Volume, by material and method

cementite (Fe3C) (Pnma)
- calculated, DFT (LDA): 8.4 Å³/atom
- calculated, DFT-HSE06: 10.18 Å³/atom
- calculated, DFT-PBE: 9.451 Å³/atom
- calculated, PBE0: 10.08 Å³/atom
- calculated, DFT-r2SCAN: 9.62 Å³/atom
- measured: 9.70 Å³/atom (300 K, diffraction)
- measured: 9.69 Å³/atom (240 K, diffraction)
- measured: 9.66 Å³/atom (60 K, diffraction)

C5H11ClN4O (P21)
- calculated, r²SCAN+rVV10: 8.76 Å³/atom
- measured: 9.14 Å³/atom (150 K, diffraction)

K2ZnSn2Se6 (P4/ncc)
- calculated, DFT-PBE: 32.32 Å³/atom
- calculated, DFT (LDA): 27.53 Å³/atom
- calculated, DFT-r2SCAN: 30.76 Å³/atom
- calculated, PBE0: 31.55 Å³/atom
- calculated, DFT-PBEsol: 29.43 Å³/atom
- measured: 29.55 Å³/atom (293 K, diffraction)

C13H8I2O (Ccc2)
- calculated, r²SCAN+rVV10: 12.36 Å³/atom
- measured: 13.20 Å³/atom (295 K, diffraction)